Calculated properties

PET-MAD-S 1.6 (machine-learned potential) predicts that rock-salt InAs (Fm-3m) (-4.5% uniaxial strain along [110]) (remark: without LO-TO splitting) has a highest phonon wavenumber at q = 0 (without LO–TO splitting) of 132 cm⁻¹. In experiments on unstrained InAs (zinc blende, F-43m), the highest zone-centre phonon is 217.3 cm⁻¹ (300 K, Raman).